rock-salt yttrium monoantimonide, (001) slab, 18.6 Å thick by PBE => work function 4.17 eV
Os8Sc3Lu (#156) by PBEsol => volume 16.5 Å³/atom
GaP (gallium monophosphide), (110) slab, 7.8 Å thick by HSE06@PBE => ionization potential 5.82 eV [experiment: ionisation energy = 6.01 eV ((110) face)]
Pd2TiZrSi4 (#6), bismuth-on-silicon substitution (site 1 of 4), 1/16 substitution by PBEsol => density of states within about 0.4 eV of the Fermi level 0.393 states/eV per atom
YRu3Al2 (P6/mmm), Bi substituting for Al, 1 in 12 by PBE (remark: doubtful: it includes the strain energy of another functional's geometry) => substitution energy 2.61 eV
GaInSeTe (#156), arsenic-on-tellurium substitution (site 2 of 4), x_As = 8.33% by PBE+D3(BJ) => lattice constant a 4.052 Å, lattice constant c 32.97 Å, mean distance from the doped site to its 3 nearest neighbours 2.447 Å, change in volume per atom -1.458 %
O3I (#2), nanosheet, 2-layer stack by PBE0@PBE => electron affinity 5.54 eV
Al2PAs (R3m) by vdW-DF-cx => electron effective mass 0.32 m_e
NaK2Cl3 (#164), neutral hydrogen at an interstitial site, simulation box of 24 atoms by PBE => net spin moment of the cell 1 μB
rhombohedral tungsten(IV) sulfide, nanosheet, 3-layer stack by PBE+D3(BJ) (remark: doubtful) => ionization potential 5.00 eV [experiment: WS2 (R3m): ionisation energy = 5.74 eV (film, 1 layer)]
half-Heusler PtTiGe (#216), neutral titanium monovacancy, 24-atom supercell, elemental reference states by PBE => formation energy 3.97 eV
orthorhombic SnPd, (010) slab, 4.0 Å thick by LDA (remark: doubtful) => density of states within about 0.2 eV of the Fermi level 0.351 states/eV per atom
Ga4Sr (#139), (100) slab, 8.8 Å thick by rSCAN (remark: doubtful: it includes the strain energy of another functional's geometry) => surface energy 0.72 J/m2
MnSe (manganese monoselenide) (#166) by r2SCAN => largest spin moment on one atom 4.371 μB
HfZrO4 (hafnium zirconate) (#119), neutral oxygen self-interstitial, simulation box of 30 atoms by r2SCAN => theoretical widest gap near the Fermi level 4.830 eV, theoretical gap between filled and empty levels 4.830 eV
stishovite (SiO2) (P42/mnm), (110) surface, 9.0 Å film by PBE+D3(BJ) (remark: doubtful: it includes the strain energy of another functional's geometry) => surface energy 1.63 J/m2 [experiment: SiO2 (amorphous): mean surface energy = 0.26 J/m² (siloxane (Si-O-Si) surface)]